[DD-RSH-CAM] reidite (ZrSiO₄), 10 GPa: theoretical direct gap E_g,dir = 7.808 eV
[B1WC] LuNaO₂ (P6₃/mmc): theoretical energy band gap = 5.02 eV
[r²SCAN] ordered Cd₀.₇₅Zn₀.₂₅Se₀.₂₅Te₀.₇₅ (R3m), biaxial ε_∥ = -0.75%, (101̄0) plane (remark: without LO-TO splitting): highest-frequency Γ mode without LO–TO splitting = 215 1/cm
[PBEsol] In₄ZnSb₄S (R3m): heat of formation = -0.11 eV per atom
[BEEF-vdW] Si2CSn (Fmm2): lowest optical phonon frequency at Γ (imaginary shown as negative) = 135.8 1/cm
[HSE06] AuBaH₃ (R3m): theoretical direct gap E_g,dir = 3.516 eV
[PET-OMAD-S (machine-learned potential)] orthorhombic CuSrO₂, biaxial ε_∥ = -1%, (010) plane: energy difference ΔE with respect to the unstrained lattice = 1.406 meV/atom, average in-plane stress (tensile positive) = -1.613 GPa
[r2SCAN+rVV10] BiInS₃ (Cmc2₁): theoretical direct gap E_g,dir = 2.007 eV; vs observed: BiInS3 (Pnma): band gap = 1.3 eV (film, 500 nm, optical absorption)